ordered In0.8Al0.2As0.8Sb0.2 in R3m, No. 160 | HISS | calculated band gap 0.93 eV
Co2ZrLaSi2 in P-3m1, No. 164, -2% equibiaxial strain in (0001) | DFT (LDA) | calculated band gap 0.00 eV
ordered SnS0.25Te0.75 in R-3m, No. 166, uniaxially strained by +1% along [11-20] | DFT-HSE06 | calculated band gap 0.00 eV
m-NbLaO4 | DFT-HSE06 | calculated band gap 5.35 eV; vs experiment: optical gap = 4.35 eV (from a fit that allows for excitons, at an unstated temperature, by diffuse reflectance, on a powder)
chalcopyrite InAgSe2 in I-42d, No. 122, uniaxially strained by -3% along [110] | WC (remark: doubtful: the gap is so narrow that the bands may be crossed or inverted) | calculated band gap 0.02 eV; vs experiment: unstrained InAgSe2 (chalcopyrite, I-42d): band gap = 1.2 eV (298 K)
Be4Se3O in P-43m, No. 215 | WC | calculated band gap 1.47 eV
In2Mg3AgLa in P-4m2, No. 115 | DFT-HSE06 | calculated band gap 0.00 eV
Cu2CsCl2I in P21/m, No. 11 | DD-RSH-CAM | calculated band gap 5.42 eV
NaScS2 in R3m, on the lattice of NaAlS2 | DFT-HSE06 | calculated band gap 2.23 eV
TeCl3 in Cm, No. 8 | HISS+SOC | calculated band gap 3.84 eV
ZnLiRbO2 in C2/m, No. 12 | AK13 | calculated band gap 3.84 eV
Nb3Mo5 in P4/mmm, No. 123 | DFT-PBEsol | calculated band gap 0.00 eV
YKSSe in R3m, No. 160 | evGW0@PBEsol | calculated band gap 3.60 eV
ordered LiTe0.25S0.75 in P1, No. 1 | DFT-HSE06 | calculated band gap 2.25 eV
CdAgLaSb2 in P3m1, No. 156, at 3 GPa | DFT-PBEsol (remark: doubtful: the gap is so narrow that the bands may be crossed or inverted) | calculated band gap 0.14 eV
Ga4NPAs2 in Pm, No. 6 | rSCAN | calculated band gap 0.00 eV